Within DFT-LDA, Ga3P2Sb (space group P3m1) is found to have a mean density of states in a window of roughly ±0.2 eV centred on EF of 0.037 states/eV per atom.
Within DFT (PBE), Ge7C (space group P3m1) (remark: without LO-TO splitting) is found to have a highest-frequency Γ mode without LO–TO splitting of 582 cm⁻¹.
A two-dimensional (2D) nanosheet of LiGaBr4 was studied in DFT (PBE), where its mh* (harmonic average over directions) equals 0.907 m₀.
Within DFT (PBEsol), ordered Cd0.5Zn0.5O (space group P3m1) ((0001)-plane biaxial strain: -2%) is found to have a wavenumber of the lowest-lying optical phonon at the Brillouin zone centre (negative if imaginary) of 56.84 cm⁻¹.
ordered In2S1.5Se1.5 (space group R32) ((10-10) plane strained biaxially by -3.6%, remaining dimensions unchanged) was studied in DFT (PBE), where its wavenumber of the lowest-lying optical phonon at the Brillouin zone centre (negative if imaginary) equals 47.14 cm⁻¹.
LiV2O4 (space group Fd-3m) (relaxed from Fd-3m) was studied in DFT (PBE), where its ΔEf equals -2.35 eV/atom.
Within DFT (PBEsol), a two-dimensional (2D) nanosheet of PtSe2 (uniaxially strained in-plane by +1%, normal to a shortest lattice vector) is found to have an IP of 5.70 eV.
Ga4N3Sb (space group P3m1) (0.5 GPa) was studied in r²SCAN+rVV10, where its cell length a equals 3.160 Å, its lattice parameter c equals 14.00 Å, its density equals 6.070 g/cm^3, its average nearest-neighbor distance equals 2.041 Å, its shortest Ga–X distance (X in the first shell) equals 1.935 Å and its maximum first-shell Ga–neighbour separation r_max equals 1.989 Å.
Se (space group P3121) (-2% biaxial strain in the (0001) plane) was studied in PBE+D3(BJ), where its E_strain equals 2.231 meV atom⁻¹ and its mean in-plane stress (negative in compression) equals -0.704 GPa.
GdYSb2 (space group R-3m) was studied in PBEsol+U, where its ⟨vF⟩ equals 6.898 10⁵ m/s and its maximum local spin moment equals 7.075 μB.
A two-dimensional (2D) nanosheet of ordered W0.5Mo0.5S2 (under an in-plane biaxial strain of -0.5%) was studied in DFT (PBEsol), where its IP equals 5.88 eV.
KNbO3 (space group P4mm) (+1.5% biaxial strain in the (001) plane) was studied in DFT (PBE), where its E_strain equals 5.388 meV atom⁻¹ and its mean in-plane stress (negative in compression) equals 4.257 GPa.
HfZrN2 (space group P-6m2) was studied in DFT (PBEsol) (remark: doubtful: it includes the strain energy of another functional's geometry), where its ΔEf equals -2.12 eV/atom.
As measured, HfO2 (phase not stated) has a band gap of 5.5 eV. Within DFT (PBEsol), orthorhombic-I HfO2 (space group Pbca) is found to have a calculated band-gap energy of 3.93 eV.
Within rev-vdW-DF2, RuPtP2F2 (space group P3m1) (1.5 GPa) is found to have a calculated band-gap energy of 0.97 eV.
As measured, unstrained WSe2 (P63/mmc) has a volume of 20.15 Å³/atom (diffraction). 2H-WSe2 ((0001)-plane biaxial strain: +1.2%) was studied in GFN1-xTB (tight binding), where its V/N equals 19.2 Å^3/atom.
Within r2SCAN meta-GGA, CdHgZnTe3 (space group P3m1) is found to have an elastic stiffness c13 of 27.91 GPa, an elastic stiffness c33 of 75.72 GPa, an elastic stiffness c44 of 14.27 GPa, a Poisson's ratio (Voigt–Reuss–Hill average) of 0.331, a polycrystalline longitudinal sound velocity of 3.175 km/s and an aggregate shear-wave velocity VS of 1.596 km/s.
ordered Al0.75Ga0.25P (space group P-43m) was studied in HSE06@PBE, where its calculated lowest direct band-gap energy E_dir equals 2.358 eV.
CoAl (space group C2/m) (spin polarization neglected) was studied in DFT (PBE), where its V/N equals 12.1 Å^3/atom.
Y3AlN4 (space group Cm) was studied in optB88-vdW, where its V/N equals 15.9 Å^3/atom.
Within GW (G0W0@PBE), C5Si (space group P3m1) (+1.5% biaxial strain in the (0001) plane, other dimensions held) is found to have a calculated band-gap energy of 2.40 eV.
ordered Ga0.5Al0.5N (space group P3m1) (P3m1-type order, 33% pairs of dissimilar atoms) was studied in DFT (PBE), where its total energy with respect to the P3m1 configuration with 17% unlike-atom pairs equals 1.064 meV atom⁻¹.
RbN2 (space group I4/mmm) (in the unit cell of CsN2) was studied in PBEsol+D3(BJ), where its calculated band-gap energy equals 0.00 eV.
As measured, unstrained AlSb (F-43m) has a band gap of 1.6 eV (300 K). B3 AlSb (in the unit cell of GaSb) was studied in SCAN, where its calculated band-gap energy equals 1.37 eV.